Computed values

* ZrIr3B4 (P63/m): r2SCAN total magnetic moment per atom 0.00 μB per atom
* TiC metal gate on 2.2 nm of HfO2 over 0.4 nm of SiO2 with 1 lanthanum atom(s) in the capping plane, 3 oxygen-plane and 4 contact-plane sites vacant, and 1 nitrogen plus 2 oxygen atoms in the second plane: drift-diffusion with the PBEsol barrier (HSE06 oxide band edges) threshold voltage 0.456 V, sheet carrier concentration in the channel 4.37 10¹²/cm²
* NaAlF4 (sodium tetrafluoroaluminate) (C2): r2SCAN calculated density 2.58 g/cc, cohesive energy (E_coh) 4.95 eV/atom
* TlScSe2 (R-3m): r2SCAN+rVV10 total magnetic moment per atom 0.00 μB per atom
* GaGeTe (gallium germanium telluride) (R-3m), (0001) surface: r2SCAN+rVV10 ionization energy 5.20 eV
* Hf2CuSb3 (P-4m2): PBE V/N 22.0 Å^3/atom [lab value: volume 22.03 Å³/atom (diffraction)]
* BaSrFe2O6 (P4/mmm), v_{O}⁰ defect, in the oxygen-rich limit: r2SCAN energy of formation 0.90 eV
* ZrN-gated HfO2/SiO2 bilayer (2.3 nm/0.7 nm) containing 2 cap-plane Al and 3 second-plane O atoms plus 3 oxygen-plane and 4 contact-plane vacancies: PBEsol interface line-up with HSE06 oxide band edges EWF 4.26 eV
* ScAl6 (Cmmm): r2SCAN V/N 16.7 Å^3/atom
* Pd on Pd(100) at +2% strain, at 450 K and 0.2 ML/s: PBE terrace diffusion barrier 0.750 eV
* PtZn (110) surface (Pm-3m): r2SCAN E_vac − EF 5.07 eV
* Mg2Zn5Ge4TeO18 (P3): PBEsol ΔEf -1.72 eV/atom